Computed values

[r2SCAN meta-GGA] Sc3Ni2Zn3 (Cmcm): atomic volume = 17 Å³ per atom
[r2SCAN meta-GGA] Y3Co (Pnma), ISPIN = 1: atomic volume = 26 Å³ per atom
[r2SCAN meta-GGA] Hf2Co7 (Fmmm): atomic volume = 13 Å³ per atom
[r²SCAN+rVV10] tetragonal Na3PS4 (P-421c): atomic volume = 21 Å³ per atom [observed: volume 21.44 Å³/atom (300 K, diffraction)]